Experiment gives HfO2 (P21/c) a volume of 11.53 Å³/atom (diffraction). According to LDA, monoclinic HfO2 in P21/c has a V/N of 11 Å^3/atom. According to PET-OMAD-S (machine-learned potential), Re3N in P-6m2 has a V/N of 12 Å^3/atom. At the PBE level, orthorhombic Sn2SiGe in Imm2, No. 44 shows a V/N of 29 Å^3/atom. According to WC, La8SnPb5 in I-4 has a V/N of 33 Å^3/atom.